We ran MACE-MPA-0 (machine-learned potential) on orthorhombic indium lead iodide (InPbI<sub>3</sub>) (Cmcm) and found that its enthalpy of formation is -0.73 eV/atom. When monoclinic cesium aluminum sulfide (CsAlS<sub>2</sub>) (C2/c) is calculated with RS-DDH, the computed lowest direct bandgap is 5.487 eV. We ran rev-vdW-DF2 on monoclinic SiSe<sub>2</sub> (P2<sub>1</sub>/c) and found that its mean atomic volume is 27.2 Å³/atom. In experiments on SiSe2 (Ibam), the volume is 28.28 Å³/atom (diffraction). When C11H24Cl6In2Te2 (P-1) is calculated with DD-RSH-CAM, the computed lowest direct bandgap is 6.247 eV. We ran DFT-r2SCAN on cubic Sr-Pt-Pb compound SrPtPb (P2<sub>1</sub>3) ((001)-plane biaxial strain: -1.5%) and found that its DOS near E<sub>F</sub> (about ±0.4 eV) is 0.478 states/eV per atom, its strain energy per atom is 3.010 meV per atom and its half-trace of the in-plane stress tensor (compression negative) is -1.037 GPa. We ran DFT-HSE06 on ScAlTa2O8 (I-4) (remark: doubtful: it includes the strain energy of another functional's geometry) and found that its enthalpy of formation is -3.13 eV/atom. When InGa2NAs2 (P3m1) is calculated with DFT-PBEsol, the DOS near E<sub>F</sub> (about ±0.4 eV) is 0.151 states/eV per atom. When monoclinic SnMg<sub>2</sub>Si<sub>2</sub>O<sub>8</sub> (C2/m) is calculated with OFR2, the computed energy gap is 3.72 eV. We ran rVV10 on thiourea (CH<sub>4</sub>N<sub>2</sub>S) phase VI (Pnma) (under 2 GPa pressure) and found that its computed energy gap is 2.94 eV. When orthorhombic Co-Ni-Cu-Al compound Co<sub>2</sub>NiCuAl<sub>4</sub> (Pmm2) is calculated with DFT-r2SCAN, the Debye temperature from elastic wave velocities is 588.4 K. We ran DFT-r2SCAN on tetragonal nickel iron gallium nitride (Ni<sub>2</sub>FeGaN) (P4/mmm) and found that its mean atomic volume is 10.7 Å³/atom. We ran DFT-HSE06 on tetragonal Ti-Fe-Al compound Ti<sub>2</sub>Fe<sub>3</sub>Al (P4/mmm) (+3% [001] uniaxial strain, lateral dimensions fixed) and found that its DOS near E<sub>F</sub> (about ±0.2 eV) is 0.344 states/eV per atom. We ran PET-MAD-S 1.6 (machine-learned potential) on Ta4V3 (P6/mmm) and found that its mean atomic volume is 16.3 Å³/atom. We ran SevenNet-0 (machine-learned potential) on rhombohedral rubidium praseodymium telluride (RbPrTe<sub>2</sub>) (R-3m) and found that its mean atomic volume is 40.9 Å³/atom. When Cr5Cu (P4/mmm) is calculated with DFT-HSE06, the mean atomic volume is 11.3 Å³/atom. When Bi2Se (P-3m1) (+2.25% shear strain between [11-20] and [1-100]) is calculated with vdW-DF3-opt1 (remark: doubtful: the k-mesh, or the interpolation on it, may be too coarse), the strain energy per atom is 1.256 meV per atom and the shear stress is 0.499 GPa. When Pb3S2Te (P63mc) is calculated with DFT (LDA) (remark: doubtful: it includes the strain energy of another functional's geometry), the enthalpy of formation is -0.30 eV/atom. When CrFCl2 (Immm) (-1% biaxial strain in the (001) plane) is calculated with vdW-DF-C09, the mean atomic volume is 17.4 Å³/atom. When tetragonal Y-Fe-In compound YFeIn<sub>5</sub> (P4/mmm) is calculated with MACE-MPA-0 (machine-learned potential), the enthalpy of formation is -0.19 eV/atom. When orthorhombic Cd<sub>3</sub>Be<sub>2</sub>SSe<sub>4</sub> (Imm2) is calculated with DFT-PBEsol, the directionally averaged hole effective mass (harmonic mean) is 0.703 m_0, the arithmetic mean of the Voigt and Reuss shear moduli is 24.89 GPa, the Hill-averaged Young's modulus is 65.66 GPa, the ν<sub>VRH</sub> is 0.319 and the longitudinal acoustic velocity (polycrystalline average) is 4.246 km/s. We ran PBEsol+DMFT on rhombohedral zirconium tantalum chromium carbide (ZrTa<sub>2</sub>CrC<sub>4</sub>) (R3m) and found that its long-time d-shell moment in the paramagnet (maximum over sites) is 1.698 μ_B and its largest unscreened (instantaneous) d-shell local moment is 2.434 μ_B. We ran r²SCAN+D3(BJ) on monoclinic Zr<sub>2</sub>IClBr<sub>4</sub> (Cm) (ordered Cm structure with 33% unlike-atom pairs) and found that its enthalpy of formation is -1.78 eV/atom. We ran DFT-PBEsol on rhombohedral sodium indium bismuth bromide (Na<sub>2</sub>InBiBr<sub>6</sub>) (R3) and found that its directionally averaged hole effective mass (harmonic mean) is 0.650 m_0, its arithmetic mean of the Voigt and Reuss shear moduli is 4.90 GPa, its Hill-averaged Young's modulus is 13.41 GPa, its single-crystal elastic constant C11 is 22.33 GPa and its single-crystal elastic constant C12 is 14.25 GPa. We ran EAM (force field) on trigonal Fe-Pt-Ni compound Fe<sub>8</sub>PtNi (P3m1) and found that its min. optical phonon freq. at Γ (imag. as negative) is 27.61 cm^-1.